When rhombohedral KZnN3O6 [#146] is calculated with DFT-PBEsol, the density is 3.036 g/cm³, the mean distance to the nearest neighbour is 1.485 Å, the lattice constant a is 7.331 Å, the lattice constant c is 8.549 Å and the mean distance from the Zn site to its 9 nearest neighbours is 2.397 Å.

When trigonal ordered Sn1.5Si0.5Pb [#156] is calculated with DFT (LDA), the calculated band gap is 0.00 eV.

When cubic LiAg2 [#227] is calculated with OFR2, the density of states within about 0.2 eV of the Fermi level is 0.315 states/eV per atom.

When monoclinic Pt3PdGe4 [#6] is calculated with DFT-r2SCAN, the density of states within about 0.2 eV of the Fermi level is 0.246 states/eV per atom, the shear modulus (Hill average) is 62.08 GPa, the Young's modulus (Hill average) is 164.0 GPa, the Poisson's ratio (Hill average) is 0.321, the longitudinal speed of sound in a polycrystal is 4.349 km/s and the transverse speed of sound in a polycrystal is 2.232 km/s.

We ran DFT-HSE06 on trigonal dichromium triselenide (Cr2Se3) [#163] and found that its largest spin moment on one atom is 3.212 μB. When Cr2Se3 (R-3) is measured, the ordered moment is 2.6 μB (for Cr, 6.5 K, quoted from the magnetic structure study of Adachi et al.).

We ran SevenNet-0 (machine-learned potential) on trigonal CrVHfN3 [#156] (remark: without LO-TO splitting) and found that its highest zone-center phonon is 584 cm⁻¹.

When cubic Na4Mn3ZnF12 [#229] is calculated with PBE+U, the formation energy is -2.84 eV per atom.

We ran DFT-r2SCAN on rhombohedral TiCo3 [#166] (remark: doubtful) and found that its density of states within about 0.4 eV of the Fermi level is 0.883 states/eV per atom, its spin polarisation near the Fermi level is -74.95 % and its largest spin moment on one atom is 1.444 μB.

We ran DFT-HSE06 on tetragonal Au2CdGeS4 [#121] and found that its formation energy is -0.25 eV per atom.

We ran DFT-PBEsol on Pt2Co3Ni2Al7 [P2/m] (+1.5% shear strain between [010] and [100]) and found that its magnetic moment is 0.12 μB per atom.

We ran mBEEF on hexagonal Mo2Cu3Ni3 [#187] (shear strain of +1.2% between the [0001] and [11-20] directions) and found that its density of states within about 0.2 eV of the Fermi level is 1.234 states/eV per atom.

When monoclinic PbCd3S4 [#6] is calculated with LC-ωPBE, the calculated band gap is 6.28 eV.